Calculated properties

compound, space group, case, method, remark, result, measured
TiFe, Pm3̄m, -, r²SCAN, -, volume 12.7 Å³/atom, volume = 13.18 Å³/atom (diffraction)
Y₂ZrN, Immm, -, r²SCAN, -, density 5.26 g/cm³; energy above competing phases 90 meV/atom; cohesive energy 5.60 eV/atom; states at Fermi level 0.82 per eV per atom, -
Mg₈Ga₁₆Te₁₆Se₁₅S, P1, -, HSEsol, -, calculated band gap with spin-orbit coupling 2.18 eV; density 4.83 g/cm³; energy above competing phases 35 meV/atom, -
(101̄4) PbNi(BO₃)₂ surface, R3̄, -, r²SCAN, -, ionization energy 6.72 eV, -
L12 VAl₃, -, -, r²SCAN, -, bulk modulus 103 GPa, -
(103) MoSi2-type Hf₂Cu surface, I4/mmm, -, r²SCAN, -, surface energy 1.95 J/m2, -
(321) SrAg₉Zn₂ surface, I4₁/amd, -, r²SCAN, -, surface energy 0.91 J/m2, -
MgZnGe, P4/nmm, -, PBEsol, -, density 5.05 g/cm³; energy above competing phases 26 meV/atom; states at Fermi level 0.27 per eV per atom, -
Hg₃BeTe₄, P4̄3m, -, r²SCAN, -, energy of the cheapest swap of two unlike atoms 0.04 eV, -
(107) Ta₃Os₂ surface, I4/mmm, -, r²SCAN, -, surface energy 2.63 J/m2, -
hexagonal WC, P-6m2, dilute Ag solute, r²SCAN, -, heat of solution of Ag on W's site 5.44 eV; heat of solution of Ag on W's site at saturation 5.44 eV; change of volume by one atom of Ag on W's site 2.7 Å³; binding energy of Ag on W's site with a vacancy 1.38 eV, -
(101̄0) LiPd₆Pb surface, P6₃/mmc, -, r²SCAN, -, surface energy 1.18 J/m2, -
BiSc₁₅Mo₈O₄₈, Fmm2, -, r2SCANh, -, net magnetic moment 0.00 μB/atom, -
Zr₄Ni₃As₈, P4̄m2, -, r²SCAN, -, formation energy -0.84 eV/atom, -
TiV₂C₂, Immm, dilute B impurity, r²SCAN, -, heat of solution of B on C's site -0.17 eV; heat of solution of B on C's site at saturation 1.42 eV; change of volume by one atom of B on C's site 1.9 Å³, -
Ni₂GaGe₃, R3m, -, r²SCAN, -, net magnetic moment 0.00 μB/atom, -
(110) LiAlSi surface, F4̄3m, -, RPBE, -, adsorption energy of H by RPBE -0.11 eV, -
(011̄) Ag₈Zn₃NiSc₄F₂₈ surface, P1̄, -, r²SCAN, may be polar, surface energy 0.59 J/m2, -
Zr₄ON₃, Cmmm, "neutral point defect V_N, N-rich limit", r²SCAN, -, formation energy 3.38 eV, -
(112) MnCo₃Ga₄ surface, P4/mmm, -, r²SCAN, -, adsorption energy of whole NH3 in r2SCAN -0.74 eV, -
(101̄) GdAg₃Br₆ surface, C2, -, the study of adsorption in HSE06 (starting from r2SCAN+rVV10's structures), -, adsorption energy of CO by HSE06 -0.305 eV, -
(001) NaRuAs surface, P4/nmm, -, r²SCAN, -, adsorption energy of whole CH4 in r2SCAN -0.09 eV, -
β-CdIn₂Se₄, I4̄, neutral point defect V_Se, r2SCAN+rVV10, -, change of the net moment by a vacancy 0.00 μB, -
Pd8B, Fm-3m, -, r²SCAN, -, net magnetic moment 0.00 μB/atom, -
Ba₄Cu, Cmce, -, r²SCAN, -, bulk modulus 10 GPa, -
PbZn₇(O₂)₈, R3̄, -, r2SCANh, -, formation energy -0.80 eV/atom, -
Ag₂Au₃, P4/m, -, r2SCAN+rVV10, -, elongation of the equilibrium shape 1.01; flatness of the equilibrium shape 1; mean surface energy of the equilibrium shape 1.281 J/m²; formation energy of a 5 nm particle 0.105 eV per atom; sphericity of the equilibrium shape 0.94, -
Ag2PbO2, C2/c, -, r²SCAN, -, bulk modulus 48 GPa, -
Cu₂HgS₃, Imm2, -, r²SCAN, -, calculated band gap 0.00 eV, -
NaMgVO₄, Pnma, -, r2SCAN+U, -, density 3.27 g/cm³; energy above competing phases 1 meV/atom, -
(111) VFe₄ surface, Fmmm, -, r²SCAN, -, work function 4.18 eV, -
RuNbO4, Cmmm, -, r2SCAN+rVV10, -, net magnetic moment 0.00 μB/atom, -